Crystal  Symmetry  System  Theory  Remark  Result  experiment
Cu3MgS2Se2  P3m1  -  PBEsol  -  elastic stiffness coefficient c33 124.2 GPa; elastic stiffness coefficient c44 11.21 GPa; Poisson's ratio (Voigt–Reuss–Hill average) 0.408; polycrystalline longitudinal elastic wave velocity v_l 4.545 km s⁻¹; S-wave velocity of the polycrystalline material 1.794 km s⁻¹; Debye temperature from elastic constants 224.7 K  -
GeSi2O6  C222  -1% biaxial strain in the (001) plane  PBEsol  -  a-axis lattice constant 5.092 Å; lattice parameter b 8.958 Å; c-axis length 5.739 Å; density 2.852 g/cm^3; mean nearest-neighbor separation 1.628 Å; minimum first-shell distance around Si 1.612 Å  -
AuNaF4  I4/mcm  -  PET-MAD-S 1.6 (machine-learned potential)  -  mean atomic volume 13.7 Å³/atom  volume = 13.90 Å³/atom (diffraction)
AlIrCo2  Immm  -  PBE  -  density of states N(E) averaged over approximately E_F ± 0.2 eV 0.974 states/eV per atom; average v_F 2.454 10⁵ m/s; degree of spin polarisation around E_F -59.57 %; largest local magnetic moment (spin contribution) 1.670 Bohr magnetons  -
LaMn2Li3  P6/mmm  +2.4% uniaxial strain along [1-100]  PW91  -  total magnetic moment per atom 0.00 μ_B/atom  -
CuCoTa  Cmcm  +1.5% shear strain between [001] and [010]  EAM (force field)  -  strain energy per atom 0.457 meV/atom; τ_shear 0.744 GPa  -
In2Si2O7  Fd-3m  at 6 GPa  PW91  -  computed minimum vertical band gap 2.696 eV  -
Ga3GdO6  C2/m  -  MACE-MPA-0 (machine-learned potential)  -  formation energy per atom -2.35 eV atom⁻¹  -
NbC  F-43m  -0.75% uniaxial strain along [111]  PBE  -  mean atomic volume 14.0 Å³/atom  unstrained NbC (Fm-3m): volume = 11.16 Å³/atom (diffraction)
epsilon-W2C  -  -  r2SCAN  -  density of states N(E) averaged over approximately E_F ± 0.2 eV 0.535 states/eV per atom  -
Ta2LiKO6  R3  -  r2SCAN  -  computed electronic band gap 3.46 eV  -
BiAuH4  Cmmm  -  rev-vdW-DF2  -  density of states N(E) averaged over approximately E_F ± 0.2 eV 0.236 states/eV per atom  -
CrRuO4  Pc  -  PBE+U  -  mean atomic volume 10.6 Å³/atom  -
In2SeS  P-6m2  -  HSE06@PBE  -  computed electronic band gap 1.17 eV  -
AuAg  P4/mmm  -  CHGNet 0.3.0 (machine-learned potential)  -  G_Hill 16.22 GPa; modulus of elasticity (Hill average) 46.12 GPa; Poisson's ratio (Voigt–Reuss–Hill average) 0.422; polycrystalline longitudinal elastic wave velocity v_l 2.925 km s⁻¹; S-wave velocity of the polycrystalline material 1.075 km s⁻¹; Debye temperature from elastic constants 138.6 K  -
Cu4KAs2  R-3m  -  PBE  -  density of states N(E) averaged over approximately E_F ± 0.2 eV 0.285 states/eV per atom  -
gamma-TaNO  -  -  rSCAN  -  computed minimum vertical band gap 2.847 eV  smallest direct gap = 2.59 eV (powder, optical)
Ni2CoSi  Fm-3m  -  PBE  -  density of states N(E) averaged over approximately E_F ± 0.2 eV 1.231 states/eV per atom; average v_F 2.201 10⁵ m/s; degree of spin polarisation around E_F -53.56 %; largest local magnetic moment (spin contribution) 1.119 Bohr magnetons  -
SnHgTeSe  -  sheet, -1.5% uniaxial strain in its plane, at right angles to a shortest lattice vector  PBE  -  strain energy per atom 1.390 meV/atom; in-plane uniaxial stress (+ tensile, − compressive) -0.565 N/m  -
HoCr2Al10  Cmcm  -  PBE  -  mean atomic volume 16.5 Å³/atom  -
Ta3VO10  Amm2  +1.6% biaxial strain in the (001) plane, other dimensions held  r2SCAN  doubtful  electron band mass 1.46 m_e  -
Sn3Zn2O8  C2/m  at 1.5 GPa  PET-OMat-S (machine-learned potential)  -  mean atomic volume 12.8 Å³/atom  -
Co3Ru3Nb2  P-4m2  -  MACE-MPA-0 (machine-learned potential)  -  mean atomic volume 13.7 Å³/atom  -
Mg7SeTe6  R-3m  -1.2% biaxial strain in the (0001) plane  PET-OMat-S+D3(BJ) (machine-learned potential)  -  strain energy per atom 2.414 meV/atom; mean biaxial stress (tension positive) -1.360 GPa  -